{"compound": "Nb2GeO6", "space_group": "#164", "method": "DFT-PBEsol", "computed smallest direct gap [eV]": 1.609}
{"compound": "4H-Cu", "system": "ε_[11-20] = +1%, uniaxial", "method": "DFT (LDA)", "lowest optical phonon at the zone centre (negative if imaginary) [cm⁻¹]": 83.58}
{"compound": "TaGa", "space_group": "#65", "system": "ε_[010] = -3%, uniaxial", "method": "MACE-MPA-0 (machine-learned potential)", "energy relative to the unstrained cell [meV/atom]": 1.163, "uniaxial stress, positive in tension [GPa]": -0.529}
{"compound": "ordered Ge0.3Si0.7", "space_group": "#160", "system": "ε_biax = +2% in the (0001) plane", "method": "DFT-PBEsol", "computed smallest direct gap [eV]": 0.595}
{"compound": "Pb2Si", "space_group": "#44", "system": "ε_[100] = +1.5%, uniaxial", "method": "MACE-MPA-0 (machine-learned potential)", "volume [Å³ per atom]": 33.9}
{"compound": "Al2CuO4 spinel", "experimental value": "density = 4532 kg/m³ (293 K), a = 8.076 Å (powder XRD)", "method": "DFT-PBEsol", "density [g/cm³]": 4.572, "mean distance to the nearest neighbour [Å]": 1.917, "lattice constant a [Å]": 8.079, "mean distance from the Al site to its 6 nearest neighbours [Å]": 1.913}
{"compound": "orthorhombic tridymite (SiO2)", "space_group": "#20", "experimental value": "SiO2 (phase not stated): band gap = 9.0 eV (indirect)", "method": "HSE06@PBE", "computed band gap [eV]": 7.41}
{"compound": "Al4CuAg", "space_group": "#123", "method": "DFT-PBEsol", "remark": "doubtful: it includes the strain energy of another functional's geometry", "energy of formation [eV per atom]": 0.07}
{"compound": "FeMoSi2", "space_group": "P21", "system": "+4.5% shear strain between [010] and [100]", "method": "DFT-PBE", "net moment [μB per atom]": 0.17}
{"compound": "Ti2FeSeS2", "space_group": "C2", "method": "DFT-PBEsol", "density of states within about 0.4 eV of the Fermi level [states/eV per atom]": 0.720, "largest spin moment on one atom [μB]": 2.378}
{"compound": "18R-ZnS", "space_group": "#160", "experimental value": "ZnS (P63mc): volume = 19.81 Å³/atom (diffraction)", "method": "DFT-PBEsol", "volume [Å³ per atom]": 19.2}
{"compound": "Mg2TiGeO6", "space_group": "R3", "system": "on the lattice of Mg2SnGeO6", "method": "DFT-PBE", "remark": "doubtful", "mean electron mass [electron masses]": 2.08}
{"compound": "Gd3SbO7", "space_group": "#63", "method": "PBE+U", "net moment [μB per atom]": 0.00}
{"compound": "HfPbO2S", "space_group": "#123", "system": "under an applied pressure of 10 GPa", "method": "HSE06@PBE", "computed smallest direct gap [eV]": 1.812}
{"compound": "rutile SnO2", "space_group": "P42/mnm", "experimental value": "volume = 11.91 Å³/atom (diffraction)", "method": "DFT-r2SCAN", "volume [Å³ per atom]": 12.1}
{"compound": "AlGaY6N8", "space_group": "#12", "method": "DFT-PBEsol", "remark": "doubtful", "mean electron mass [electron masses]": 0.26}
{"compound": "Ba3ZrTi2O9", "space_group": "Pmm2", "system": "at 6 GPa", "method": "DFT-PBE", "mean electron mass [electron masses]": 0.71}
{"compound": "In2Al5As5Sb2", "space_group": "Cm", "system": "on the lattice of Ga2Al5As5Sb2", "method": "DFT-PBEsol", "lowest optical phonon at the zone centre (negative if imaginary) [cm⁻¹]": 13.14}
{"compound": "Ge2HfN4", "space_group": "#6", "system": "(010) plane strained biaxially by +4.5%, remaining dimensions unchanged", "method": "HSE06@PBE", "computed smallest direct gap [eV]": 2.197}
{"compound": "LuYAl2O6", "space_group": "P4/mmm", "method": "DFT-PBE", "mean electron mass [electron masses]": 0.46}
{"compound": "GaInPAs", "space_group": "#160", "system": "ε_biax = +0.75% in the (0001) plane", "method": "DFT-PBE", "energy relative to the unstrained cell [meV/atom]": 1.065, "mean in-plane stress, positive in tension [GPa]": 0.962}
{"compound": "NbTi", "space_group": "#65", "system": "ε_biax = +1% in the (010) plane", "method": "DFT-PBE", "volume [Å³ per atom]": 17.7}
{"compound": "Sc2YLaO6", "space_group": "#187", "method": "DFT-PBE", "lattice constant a [Å]": 3.676, "lattice constant c [Å]": 24.81, "density [g/cm³]": 4.732, "mean distance to the nearest neighbour [Å]": 2.131, "shortest distance from Y to its first shell of neighbours [Å]": 2.330, "longest distance from Y to its first shell of neighbours [Å]": 2.333}
{"compound": "TaYO4", "space_group": "#115", "system": "under an applied pressure of 12 GPa", "experimental value": "TaYO4 (P2/c) at ambient pressure: volume = 12.25 Å³/atom (diffraction)", "method": "MACE-MPA-0 (machine-learned potential)", "volume [Å³ per atom]": 11.0}